| Crystal | Space group | System | measured | Functional | Remark | Result |
|---|---|---|---|---|---|---|
| MnTe | P63/mmc | - | MnTe (Fm-3m): volume = 26.73 Å³/atom (diffraction) | GGA-PBEsol | not the ground state; doubtful | V/N 20.8 A^3/atom |
| GeSiN2O | No. 8 | +1% biaxial strain in the (001) plane | - | GGA-PBEsol | doubtful | harmonic mean of the directional hole effective masses 2.362 m_e |